Simulation summary

AlB2-type magnesium diboride (P6/mmm), +0.8% [0001] uniaxial strain
functional: DFT (PBE)
density of states within about 0.2 eV of the Fermi energy: 0.235 states/eV per atom
Fermi-surface average of v$_F$: 8.321 10⁵ m/s
isotropically averaged Drude plasma energy: 7.004 eV
ħω_p,ab: 7.196 eV
c-axis unscreened plasma energy: 6.602 eV
direction-averaged resistivity scaling figure of merit (ρ$_{0λ}$): 9.142 10⁻¹⁶ Ω m²
measured: MgB2 (P6/mmm): plasma energy = 6.3 eV (roughly, along c, from the spectral weight below 1.7 eV, at room temperature, by ellipsometry and reflectivity, on a single crystal); unstrained MgB2 (P6/mmm): plasma energy = 6.3 eV (in the basal plane, 295 K, ellipsometry and reflectivity)

SrGa$_4$ (I4/mmm)
functional: DFT (PBEsol)
phonon-limited basal-plane resistivity at 300 K: 14.32 μΩ cm
300 K lattice-scattering resistivity along c: 41.51 μΩ cm
dimensionless electron–phonon coupling λ$_{el}$-ph: 0.330
electron MFP at 300 K: 12.43 nm

ZrHfC2 (P4/mmm)
functional: DFT (PBEsol)
mean atomic volume: 12.5 Å³ per atom

LaPt$_2$B$_2$C (lanthanum platinum borocarbide) (I4/mmm)
functional: DFT (r2SCAN)
enthalpy of formation: -0.75 eV atom⁻¹

zinc-blende boron phosphide, (110) in-plane biaxial strain of +0.75%
functional: GW (G0W0@PBE)
computed min. direct gap: 4.167 eV
measured: BP (F-43m): smallest direct gap = 4.25 eV (film, photo- and electroreflectance)

rock-salt lithium bromide (Fm$\bar{3}$m)
functional: DFT (LDA)
G$_H$: 22.02 GPa
Young's modulus E in the Hill approximation: 54.20 GPa
stiffness matrix element C11: 62.64 GPa
stiffness matrix element C12: 18.96 GPa
stiffness matrix element C44: 22.15 GPa
Poisson's ratio from the Hill-averaged bulk and shear moduli: 0.231
measured: shear modulus = 15.06 GPa (rock salt, 295 K, Hill average of single-crystal elastic constants, ultrasonic pulse), Young's modulus = 37.67 GPa (NaCl structure, polycrystal, 298 K, Voigt-Reuss-Hill average of single-crystal constants, from single-crystal elastic constants), C11 = 39.4 GPa (300 K), C12 = 18.8 GPa (single crystal, 298 K), C44 = 18.85 GPa (NaCl type, single crystal, 300 K, adiabatic), Poisson's ratio = 0.256 (298 K, isotropic value quoted from compiled elastic data)

cristobalite-type boron phosphate (I$\bar{4}$), (100) in-plane biaxial strain of +2%
functional: PBEsol+D3
electron effective mass: 1.22 m_e

3R-copper indium oxide
functional: WC
electron effective mass: 0.46 m_e

Na (Im-3m)
functional: WC
mean atomic volume: 36.4 Å³ per atom
measured: volume = 39.49 Å³/atom (293 K, diffraction)

B2 PdCu (Pm$\bar{3}$m), +2.4% biaxial (001) strain at constant perpendicular cell length
functional: DFT (PBEsol)
Fermi-surface average of v$_F$: 3.600 10⁵ m/s
isotropically averaged Drude plasma energy: 5.769 eV
ħω_p,ab: 5.717 eV
c-axis unscreened plasma energy: 5.873 eV
direction-averaged resistivity scaling figure of merit (ρ$_{0λ}$): 9.024 10⁻¹⁶ Ω m²
basal-plane ρλ: 9.191 10⁻¹⁶ Ω m²

tetragonal calcium carbide, at 5 gigapascals
functional: DFT (PBEsol)
computed band gap: 0.69 eV

B1 lead selenide, at 2 gigapascals
functional: DFT (PBEsol)
speed of sound (longitudinal, polycrystalline): 3.479 km s⁻¹
polycrystalline shear wave velocity: 1.917 km s⁻¹
Debye characteristic temperature from elastic data: 210.9 K
measured: PbSe (Fm-3m) at ambient pressure: transverse speed of sound = 1750 m/s, or 1.75 km/s (300 K, ultrasonic pulse-echo); PbSe (NaCl type, Fm-3m) at ambient pressure: longitudinal speed of sound = 3220 m/s; PbSe (rock salt, Fm-3m) at ambient pressure: Debye temperature = 153 K (ceramic, calorimetric, low-temperature heat capacity)